SevenNet-0 (machine-learned potential) run on MgZrTiO5 in #38 finished: modulus of rigidity (Hill average) = 54.57 GPa, polycrystalline Young's modulus (Hill) = 145.4 GPa, Poisson's ratio (Hill) = 0.333
LDA run on ordered In0.5Ga0.5Se0.5Te0.5 in #160 (remark: doubtful) finished: modulus of rigidity (Hill average) = 16.94 GPa, polycrystalline Young's modulus (Hill) = 42.36 GPa, stiffness matrix element C11 = 71.75 GPa, stiffness matrix element C12 = 21.30 GPa, stiffness matrix element C13 = 13.49 GPa, stiffness matrix element C33 = 33.82 GPa
SevenNet-0 (machine-learned potential) run on Ga5AlSb6 in #6 finished: modulus of rigidity (Hill average) = 16.37 GPa, polycrystalline Young's modulus (Hill) = 43.53 GPa, highest phonon frequency at q = 0 for the cell used in the calculation = 289.8 cm-1
PBEsol run on ZnGeN2 (zinc germanium nitride) in #160 finished: modulus of rigidity (Hill average) = 77.66 GPa, polycrystalline Young's modulus (Hill) = 201.2 GPa, stiffness matrix element C11 = 285.5 GPa, stiffness matrix element C12 = 120.1 GPa, stiffness matrix element C13 = 86.05 GPa, stiffness matrix element C33 = 321.7 GPa
r2SCAN+D3(BJ) run on hawleyite (cadmium(II) sulfide) finished: modulus of rigidity (Hill average) = 16.81 GPa, polycrystalline Young's modulus (Hill) = 46.37 GPa, stiffness matrix element C11 = 75.99 GPa, stiffness matrix element C12 = 58.11 GPa, stiffness matrix element C44 = 25.62 GPa, Poisson's ratio (Hill) = 0.379 [lab value: CdS (P63mc): shear modulus = 15 GPa, Poisson's ratio = 0.364 (isotropic average of measured elastic constants); CdS (hexagonal, P63mc): Young's modulus = 42 GPa (polycrystal, 293 K)]
PET-OMat-S (machine-learned potential) run on Ta2W4C3N3 in #8 finished: modulus of rigidity (Hill average) = 239.8 GPa, polycrystalline Young's modulus (Hill) = 587.5 GPa, highest phonon frequency at q = 0 for the cell used in the calculation = 681.3 cm-1, excess enthalpy over a mechanical mixture of Amm2 TaW2N3 and Amm2 TaW2C3 = -118.4 meV atom⁻¹, Poisson's ratio (Hill) = 0.225, longitudinal sound velocity v_l (polycrystalline) = 6.665 km s⁻¹
PET-OMAD-S (machine-learned potential) run on MgAg in #166 finished: modulus of rigidity (Hill average) = 23.18 GPa, polycrystalline Young's modulus (Hill) = 61.90 GPa, stiffness matrix element C11 = 106.8 GPa, stiffness matrix element C12 = 46.67 GPa, stiffness matrix element C13 = 28.43 GPa, stiffness matrix element C33 = 144.5 GPa
MACE-MPA-0 (machine-learned potential) run on SnSi5C6 in #8 finished: modulus of rigidity (Hill average) = 130.5 GPa, polycrystalline Young's modulus (Hill) = 318.6 GPa, Poisson's ratio (Hill) = 0.220, H_V (empirical estimate) = 19.71 GPa
r2SCAN run on ordered Al0.5In0.5N in #115 finished: modulus of rigidity (Hill average) = 84.77 GPa, polycrystalline Young's modulus (Hill) = 218.6 GPa, excess enthalpy over a mechanical mixture of F-43m AlN and F-43m InN = 62.34 meV atom⁻¹, Poisson's ratio (Hill) = 0.289, longitudinal sound velocity v_l (polycrystalline) = 7.201 km s⁻¹, aggregate shear-wave velocity V_S = 3.921 km s⁻¹
PET-OMat-S (machine-learned potential) run on ordered PdTe1.75S0.25 in #146 finished: modulus of rigidity (Hill average) = 13.02 GPa, polycrystalline Young's modulus (Hill) = 36.67 GPa, highest phonon frequency at q = 0 for the cell used in the calculation = 225.0 cm-1
MACE-MPA-0+D3(BJ) (machine-learned potential) run on Ca2TiSnO6 in #146 finished: modulus of rigidity (Hill average) = 57.79 GPa, polycrystalline Young's modulus (Hill) = 151.7 GPa, highest phonon frequency at q = 0 for the cell used in the calculation = 643.2 cm-1, excess enthalpy over a mechanical mixture of R-3 CaTiO3 and R-3 CaSnO3 = 29.58 meV atom⁻¹, Poisson's ratio (Hill) = 0.313, longitudinal sound velocity v_l (polycrystalline) = 6.932 km s⁻¹
GFN1-xTB (tight binding) run on diamond cubic silicon in #227 finished: modulus of rigidity (Hill average) = 47.10 GPa, polycrystalline Young's modulus (Hill) = 119.0 GPa, stiffness matrix element C11 = 129.4 GPa, stiffness matrix element C12 = 61.33 GPa, stiffness matrix element C44 = 58.53 GPa, Poisson's ratio (Hill) = 0.264 [lab value: shear modulus = 65.97 GPa (298 K, quasi-isotropic), Young's modulus = 160 GPa (300 K, nominal value), C11 = 166 GPa (single crystal, 300 K), C12 = 64 GPa (cubic, single crystal, 298 K, adiabatic), C44 = 79.6 GPa (single crystal, 298 K, adiabatic), Poisson's ratio = 0.23 (substrate)]
SevenNet-l3i5 (machine-learned potential) run on Sc2InAl2N5 in C2/m finished: modulus of rigidity (Hill average) = 97.60 GPa, polycrystalline Young's modulus (Hill) = 249.3 GPa, Poisson's ratio (Hill) = 0.277, longitudinal sound velocity v_l (polycrystalline) = 7.875 km s⁻¹, aggregate shear-wave velocity V_S = 4.374 km s⁻¹, elastic-constant Debye temperature T_D = 658.2 K
MACE-MPA-0 (machine-learned potential) run on SrLa3Si8 in C222 finished: modulus of rigidity (Hill average) = 36.60 GPa, polycrystalline Young's modulus (Hill) = 94.06 GPa, highest phonon frequency at q = 0 for the cell used in the calculation = 365.0 cm-1, excess enthalpy over a mechanical mixture of I41/amd SrSi2 and I41/amd LaSi2 = 15.81 meV atom⁻¹
SevenNet-l3i5 (machine-learned potential) run on Ni2Cu3 in #12 finished: modulus of rigidity (Hill average) = 55.77 GPa, polycrystalline Young's modulus (Hill) = 149.8 GPa, Poisson's ratio (Hill) = 0.343, longitudinal sound velocity v_l (polycrystalline) = 5.083 km s⁻¹, aggregate shear-wave velocity V_S = 2.483 km s⁻¹, elastic-constant Debye temperature T_D = 369.9 K
SevenNet-0+D3(BJ) (machine-learned potential) run on BiSbSe2Te in #166 finished: modulus of rigidity (Hill average) = 13.81 GPa, polycrystalline Young's modulus (Hill) = 37.43 GPa, stiffness matrix element C11 = 67.92 GPa, stiffness matrix element C12 = 34.41 GPa, stiffness matrix element C13 = 33.34 GPa, stiffness matrix element C33 = 52.57 GPa
PET-OMat-S (machine-learned potential) run on ordered In0.625Ga0.125Al0.25P0.75Sb0.25 in #42 finished: modulus of rigidity (Hill average) = 29.83 GPa, polycrystalline Young's modulus (Hill) = 76.37 GPa, highest phonon frequency at q = 0 for the cell used in the calculation = 381.2 cm-1, excess enthalpy over a mechanical mixture of Pmm2 Ga3AlP3Sb and Pmm2 In3AlP3Sb = 1.435 meV atom⁻¹, Poisson's ratio (Hill) = 0.280, H_V (empirical estimate) = 4.504 GPa
PBEsol run on Pb3S2Se in #164 finished: modulus of rigidity (Hill average) = 31.93 GPa, polycrystalline Young's modulus (Hill) = 80.87 GPa, stiffness matrix element C11 = 98.42 GPa, stiffness matrix element C12 = 29.99 GPa, stiffness matrix element C13 = 45.01 GPa
MACE-MPA-0 (machine-learned potential) run on Na3LiNb4N8 in R-3m finished: modulus of rigidity (Hill average) = 74.04 GPa, polycrystalline Young's modulus (Hill) = 186.9 GPa, stiffness matrix element C11 = 337.0 GPa, stiffness matrix element C12 = 91.89 GPa, stiffness matrix element C13 = 40.50 GPa, stiffness matrix element C33 = 207.5 GPa
MACE-MPA-0 (machine-learned potential) run on Zr5TiV2C4N4 in P2/m finished: modulus of rigidity (Hill average) = 151.4 GPa, polycrystalline Young's modulus (Hill) = 381.3 GPa, highest phonon frequency at q = 0 for the cell used in the calculation = 628.1 cm-1, excess enthalpy over a mechanical mixture of R-3m Ti3VC2N2 and R-3m Zr3VC2N2 = 27.27 meV atom⁻¹
PET-MAD-S 1.6 (machine-learned potential) run on Al6P3Sb2As in #6 finished: modulus of rigidity (Hill average) = 37.85 GPa, polycrystalline Young's modulus (Hill) = 95.21 GPa, highest phonon frequency at q = 0 for the cell used in the calculation = 419.1 cm-1, excess enthalpy over a mechanical mixture of Pm Al2PAs and Pm Al2PSb = 15.40 meV atom⁻¹, Poisson's ratio (Hill) = 0.258, H_V (empirical estimate) = 5.716 GPa
PET-MAD-S 1.6 (machine-learned potential) run on Zr4NbC3N2 in #44 finished: modulus of rigidity (Hill average) = 157.9 GPa, polycrystalline Young's modulus (Hill) = 387.2 GPa, highest phonon frequency at q = 0 for the cell used in the calculation = 584.8 cm-1, Poisson's ratio (Hill) = 0.226, longitudinal sound velocity v_l (polycrystalline) = 7.979 km s⁻¹, aggregate shear-wave velocity V_S = 4.745 km s⁻¹
PET-OMAD-S (machine-learned potential) run on ordered Al0.75Ga0.25Sb in #215 finished: modulus of rigidity (Hill average) = 28.60 GPa, polycrystalline Young's modulus (Hill) = 71.36 GPa, excess enthalpy over a mechanical mixture of F-43m GaSb and F-43m AlSb = 2.940 meV atom⁻¹, Poisson's ratio (Hill) = 0.248, H_V (empirical estimate) = 4.319 GPa, longitudinal sound velocity v_l (polycrystalline) = 4.321 km s⁻¹
PET-OMat-S (machine-learned potential) run on ordered SrIn0.5Al3.5 in #21 finished: modulus of rigidity (Hill average) = 21.95 GPa, polycrystalline Young's modulus (Hill) = 57.59 GPa, Poisson's ratio (Hill) = 0.312